Simulation summary

[DFT-PBEsol] Pb3Ti2O5F4 in I4/mmm, at 8 GPa: average volume per atom = 11.9 Å^3/atom
[DFT-HSE06] ZnIn3AsSe4 in P1, P1 order with 44% unlike pairs: average volume per atom = 28.2 Å^3/atom
[DFT-PBEsol] ZnV2Se4 in C2/m: average volume per atom = 17.8 Å^3/atom
[DFT-r2SCAN] SrAg3 in R-3m: average volume per atom = 25.1 Å^3/atom
[DFT-PBEsol] Sc3TiPd12 in P-3m1: average volume per atom = 15.1 Å^3/atom
[PET-MAD-S 1.6+D3(BJ) (machine-learned potential)] In4GaAlAs6 in Cm: average volume per atom = 26.1 Å^3/atom
[DFT-PBEsol] Mg2ZnHgSSe3 in Pm, at 4 GPa: average volume per atom = 23.4 Å^3/atom
[TM] chalcopyrite AgInSe2 in I-42d: average volume per atom = 27.6 Å^3/atom; vs lab value: volume = 27.27 Å³/atom (diffraction)